Calculated properties

Crystal, Space group, System, measured, Functional, Remark, Result
Ni₃Si₄, R3̄m, "Al incorporated on the Si sublattice (Al_Si) (6-fold site), 1/16 substitution", -, r²SCAN+rVV10, -, electronic density of states near the Fermi level (within about 0.4 eV) 0.303 states/eV per atom
(010) Sb₂Se₃ surface, P2₁/m, 6.0 Å thick film, "Sb2Se3 (orthorhombic, Pbnm setting, Pnma): ionisation energy 5.13 eV ((100) face, XPS valence band edge and secondary electron cut-off)", r²SCAN, -, ionization potential (IP) 6.00 eV
Ga₂V₃N, P4₁32, "B incorporated on the N sublattice (B_N), 1/4 substitution", -, r²SCAN, -, electronic density of states near the Fermi level (within about 0.4 eV) 0.536 states/eV per atom
AlTaTi₆C₄, P6̄m2, "neutral interstitial O (Oᵢ), 48 atoms per supercell, pure elements as reference", -, mBEEF, doubtful: it includes the strain energy of another functional's geometry, E_f -5.00 eV